DFT results

DFT-PBE gives ZB GaAs (uniaxial strain ε = -1.5% along [111]) (remark: without LO-TO splitting) a highest Γ-point phonon frequency of 259 1/cm. As measured, unstrained GaAs (F-43m) has a highest zone-centre phonon of 269 cm⁻¹ (far-infrared ellipsometry).
PET-OMAD-S+D3(BJ) (machine-learned potential) gives ZrSSe in P3m1, #156 (uniaxial ε_[11-20] = +2.4%, ε$_⊥$ = 0) (remark: without LO-TO splitting) a highest Γ-point phonon frequency of 314 1/cm.
PET-OMAD-S (machine-learned potential) gives SnPbSTe in R3m, #160 (remark: without LO-TO splitting) a highest Γ-point phonon frequency of 258 1/cm.
rVV10 gives HfSnS2Se2 in P3m1 (-0.75% uniaxial strain along [11-20]) (remark: without LO-TO splitting) a highest Γ-point phonon frequency of 308 1/cm.
PET-MAD-S 1.6 (machine-learned potential) gives zinc-blende GaP (remark: without LO-TO splitting) a highest Γ-point phonon frequency of 350 1/cm. In the lab, GaP (F-43m) shows a highest zone-centre phonon of 364.8 cm⁻¹ (far-infrared ellipsometry).
EAM (force field) predicts that NiPd in P4/nmm, #129 (remark: without LO-TO splitting) has a highest Γ-point phonon frequency of 265 1/cm.
SevenNet-0+D3(BJ) (machine-learned potential) predicts that zinc-blende InP in F-43m (-1.5% uniaxial strain along [110]) (remark: without LO-TO splitting) has a highest Γ-point phonon frequency of 281 1/cm. In experiments on unstrained InP (zinc blende (B3), F-43m), the highest zone-centre phonon is 306.9 cm⁻¹ (confocal micro-Raman).
DFT-PBE gives ordered Ga$_{0.5}$Al$_{0.5}$P in P-4m2, #115 ((001)-plane biaxial strain: +2%) (remark: without LO-TO splitting) a highest Γ-point phonon frequency of 414 1/cm.
DFT-PBE predicts that YScInN$_3$ in P3m1, #156 (under +1.5% shear between [11-20] and [1-100]) (remark: without LO-TO splitting) has a highest Γ-point phonon frequency of 573 1/cm.
AM05 predicts that AlPt2 in I4/mmm (remark: without LO-TO splitting) has a highest Γ-point phonon frequency of 358 1/cm.
DFT-PBE predicts that LiI in P63mc (-1.2% biaxial strain in the (0001) plane) (remark: without LO-TO splitting) has a highest Γ-point phonon frequency of 299 1/cm. Experiment gives LiI (Fm-3m) a highest zone-centre phonon of 144 cm⁻¹ (film, far-infrared transmission).
DFT-PBE predicts that WMo$_2$ in Fmmm, #69 ((001)-plane biaxial strain: -1.5%) (remark: without LO-TO splitting) has a highest Γ-point phonon frequency of 233 1/cm.
DFT-PBE predicts that omega-Zr (remark: without LO-TO splitting) has a highest Γ-point phonon frequency of 145 1/cm.
DFT-PBEsol gives In3AsSb2 in I-4m2 (remark: without LO-TO splitting) a highest Γ-point phonon frequency of 193 1/cm.
DFT (LDA) predicts that SnS in P6$_3$mc, #186 (remark: without LO-TO splitting) has a highest Γ-point phonon frequency of 271 1/cm.
PW91 gives ScLi2 in I4/mmm (on the lattice of ScAg2) (remark: without LO-TO splitting) a highest Γ-point phonon frequency of 399 1/cm.
DFT-PBE gives MgAgP in Pnma, #62 (remark: without LO-TO splitting) a highest Γ-point phonon frequency of 303 1/cm.
DFT-PBE gives RuIr in P-6m2, #187 ((0001)-plane biaxial strain: -2.4%) (remark: without LO-TO splitting) a highest Γ-point phonon frequency of 212 1/cm.
GFN1-xTB (tight binding) gives gray tin (Sn) (uniaxial ε_[001] = +1.6%, ε$_⊥$ = 0) (remark: without LO-TO splitting) a highest Γ-point phonon frequency of 212 1/cm. When Sn (alpha (diamond cubic), Fd-3m) is measured, the highest zone-centre phonon is 196.7 cm⁻¹ (film, 300 K, Raman mapping).
rev-vdW-DF2 predicts that B$_2$NSb in P-6m2, #187 (remark: without LO-TO splitting) has a highest Γ-point phonon frequency of 1026 1/cm.
DFT-PBE predicts that Pb$_2$ZrTiO$_6$ in P4mm, #99 (remark: without LO-TO splitting) has a highest Γ-point phonon frequency of 794 1/cm.
PBE+D3(BJ) predicts that Cd$_2$PI in R3m, #160 ((0001)-plane biaxial strain: -0.75%) (remark: without LO-TO splitting) has a highest Γ-point phonon frequency of 310 1/cm.
EAM (force field) gives Fe$_5$Ni in P-3m1, #164 (remark: without LO-TO splitting) a highest Γ-point phonon frequency of 270 1/cm.
DFT-PBEsol predicts that B2 CoFe in Pm-3m (at 3 GPa) (remark: without LO-TO splitting) has a highest Γ-point phonon frequency of 264 1/cm.
DFT-PBE predicts that rhombohedral Sb in R-3m (remark: without LO-TO splitting) has a highest Γ-point phonon frequency of 146 1/cm. When it is measured, the highest zone-centre phonon is 149.8 cm⁻¹ (A7 (Sb-I), 300 K, Raman spectroscopy).
DFT-PBEsol gives In$_3$NPAs in P3m1, #156 (remark: without LO-TO splitting) a highest Γ-point phonon frequency of 486 1/cm.
TPSS gives ordered PbS$_{0.5}$Se$_{0.5}$ in P4/mmm, #123 (uniaxial strain ε = +3% along [001]) (remark: without LO-TO splitting) a highest Γ-point phonon frequency of 87 1/cm.
PET-OMat-S (machine-learned potential) predicts that PtCo$_3$Si$_4$ in P4mm, #99 (remark: without LO-TO splitting) has a highest Γ-point phonon frequency of 396 1/cm.
PET-OMat-S (machine-learned potential) gives LaBi$_2$FeO$_6$ in R3, #146 (remark: without LO-TO splitting) a highest Γ-point phonon frequency of 554 1/cm.
revTPSS gives TiGe in F-43m, #216 (remark: without LO-TO splitting) a highest Γ-point phonon frequency of 257 1/cm.
PET-OMat-S (machine-learned potential) predicts that Ti$_3$NbN$_4$ in R-3m, #166 (remark: without LO-TO splitting) has a highest Γ-point phonon frequency of 573 1/cm.
DFT-PBEsol predicts that a two-dimensional crystal of GeS (both in-plane lattice constants changed by +0.5%) (remark: without LO-TO splitting) has a highest Γ-point phonon frequency of 332 1/cm.